DFT results

Ca4PrO(BO3)3 (Cm) by B3LYP => length of lattice vector a 8.206 Å, b-axis length 16.187 Å, lattice parameter c 3.642 Å, β 101.41 degrees; vs experiment: a = 8.135, b = 16.067, c = 3.602 Å (295 K, powder XRD, on the paper's own axes)
rock-salt potassium hydride by BLYP => length of lattice vector a 5.749 Å; vs experiment: a = 5.7 Å (diffraction)
tetragonal zinc difluoride by vdW-DF2 => length of lattice vector a 4.834 Å, lattice parameter c 3.236 Å; vs experiment: a = 4.72, c = 3.14 Å (rutile)
cerium hexaboride (Pm-3m) by revPBE+D3 => length of lattice vector a 4.076 Å; vs experiment: a = 4.141 Å (cubic hexaboride)
HoIr (Pm-3m) by rev-vdW-DF2 => length of lattice vector a 3.385 Å; vs experiment: a = 3.383 Å (CsCl type)
CsNbB₂O₆ (Pmn2₁) by B3LYP => length of lattice vector a 7.595 Å, b-axis length 4.083 Å, lattice parameter c 9.857 Å; vs experiment: a = 7.527, b = 3.988, c = 9.717 Å (diffraction, on the paper's own axes)
antifluorite lithium selenide by r2SCANh => length of lattice vector a 5.985 Å; vs experiment: a = 6.005 Å (antifluorite)
monoclinic CDP (P2₁/m) by PBE+D3 => length of lattice vector a 4.927 Å, b-axis length 6.343 Å, lattice parameter c 7.925 Å, β 108.61 degrees; vs experiment: a = 7.912, b = 6.383, c = 4.88 Å (X-ray diffraction, on the paper's own axes)
wurtzite cadmium sulphide by vdW-DF-cx => length of lattice vector a 4.137 Å, lattice parameter c 6.733 Å; vs experiment: a = 4.137, c = 6.716 Å (300 K)
orthorhombic palladium disulfide by revPBE (remark: it relaxed far from the starting structure) => length of lattice vector a 5.517 Å, b-axis length 5.614 Å, lattice parameter c 13.469 Å; vs experiment: a = 5.46, b = 5.541, c = 7.531 Å (powder, on the paper's own axes)
cubic scandium trifluoride by PBE+D3 => length of lattice vector a 4.049 Å; vs experiment: a = 4.01 Å (cubic, A-site-vacant perovskite)
vacancy-ordered double perovskite cesium hexabromotellurate by r2SCAN+D3 => length of lattice vector a 10.929 Å; vs experiment: a = 10.919 Å (cubic)
zirconium(IV) chloride (P2/c) by r2SCAN-L => length of lattice vector a 6.437 Å, b-axis length 7.488 Å, lattice parameter c 6.256 Å, β 108.65 degrees; vs experiment: a = 6.361, b = 7.407, c = 6.256 Å (X-ray diffraction, on the paper's own axes)
Sr₂CuO₂Br₂ (I4/mmm) by revPBE+D3 => length of lattice vector a 3.994 Å, lattice parameter c 16.884 Å; vs experiment: a = 3.991, c = 17.136 Å (single crystal, single-crystal X-ray diffraction)
graphite (C) (P63/mmc) by r2SCANh => length of lattice vector a 2.451 Å, lattice parameter c 7.090 Å; vs experiment: a = 2.462, c = 6.707 Å (hexagonal graphite, 300 K, quoted earlier experiment)
A15 Cr₃Ir by r2SCANh => length of lattice vector a 4.810 Å; vs experiment: a = 4.685 Å (A15)
Dy2O3 (Ia-3) by PBEsol => length of lattice vector a 10.545 Å; vs experiment: a = 10.67 Å (cubic)
erbium monosilicide (Cmcm) by HSEsol => length of lattice vector a 4.188 Å, b-axis length 10.334 Å, lattice parameter c 3.750 Å; vs experiment: a = 4.19, b = 10.35, c = 3.78 Å (diffraction, on the paper's own axes)
aluminum (Fm-3m) by BEEF-vdW => length of lattice vector a 4.022 Å; vs experiment: a = 4.04 Å (fcc, 298 K)
stibnite antimony sulfide (Pnma) by revPBE+D3 => length of lattice vector a 10.905 Å, b-axis length 3.825 Å, lattice parameter c 10.813 Å; vs experiment: a = 11.311, b = 3.836, c = 11.227 Å (300 K, powder XRD, on the paper's own axes)
Th₇Rh₃ (P6₃mc) by PBE0 => length of lattice vector a 9.979 Å, lattice parameter c 6.317 Å; vs experiment: a = 10.031, c = 6.287 Å (D102)
orthorhombic arsenic(V) oxide by r2SCAN0 => length of lattice vector a 4.607 Å, b-axis length 8.420 Å, lattice parameter c 8.627 Å; vs experiment: a = 4.626, b = 8.449, c = 8.646 Å (diffraction, on the paper's own axes)
YbFe2O4 (R-3m) by r2SCAN+D4 => length of lattice vector a 3.430 Å, lattice parameter c 24.915 Å; vs experiment: a = 3.455, c = 25.054 Å (X-ray diffraction)
half-Heusler hafnium nickel tin (F-43m) by optB88-vdW => length of lattice vector a 6.102 Å; vs experiment: a = 6.08 Å (half-Heusler, MgAgAs type)
ZrSeS (P3m1) by rVV10 => length of lattice vector a 3.765 Å, lattice parameter c 6.014 Å
Li2TiGeO5 (P4/nmm) by r2SCAN0 => length of lattice vector a 6.568 Å, lattice parameter c 4.387 Å; vs experiment: a = 6.611, c = 4.437 Å (X-ray powder diffraction)
inverse Heusler Fe₂CoSi (F-43m) by PBE => length of lattice vector a 5.603 Å; vs experiment: a = 5.64 Å (polycrystal, 295 K, powder X-ray diffraction)
cubic sodium molybdate by HSEsol => length of lattice vector a 9.027 Å; vs experiment: a = 9.109 Å (298 K, diffraction)
Mo2S3 (P21/m) by BEEF-vdW => length of lattice vector a 6.189 Å, b-axis length 3.213 Å, lattice parameter c 8.723 Å, β 102.82 degrees
skutterudite rhodium triarsenide by OFR2 => length of lattice vector a 8.467 Å; vs experiment: a = 8.445 Å (skutterudite)
filled skutterudite PrFe₄P₁₂ by optB88-vdW => length of lattice vector a 7.862 Å; vs experiment: a = 7.812 Å (single crystal, 300 K, synchrotron X-ray azimuthal scan)
Bi12GeO20 (I23) by r2SCAN => length of lattice vector a 10.191 Å; vs experiment: a = 10.146 Å (single crystal)